DFT results

Calculations on melilite-type Ba2ZnGe2O7 with r²SCAN yield a volume of 16 Å³/atom.
With revPBE+D3(BJ), we obtain for rock-salt LiCl (Fm-3m) a volume of 16 Å³/atom. In experiments on it, the volume is 17.00 Å³/atom (diffraction).
With LDA, we obtain for InB3N4 (P-6m2) a volume of 11 Å³/atom.
Calculations on BiSb3Pb4O14 (R-3m) with GGA-PBE yield a volume of 15 Å³/atom.
With PET-OMat-S (machine-learned potential), we obtain for VTiO4 (Cmmm) a volume of 11 Å³/atom.
With r²SCAN, we obtain for SnSi2 (P-3m1) a volume of 24 Å³/atom.
With LDA, we obtain for Sc2InAlN4 (P2/m) a volume of 11 Å³/atom.
With PET-OMat-S (machine-learned potential), we obtain for TlGaSeTe (Fmmm) (-1% [100] uniaxial strain) a volume of 30 Å³/atom.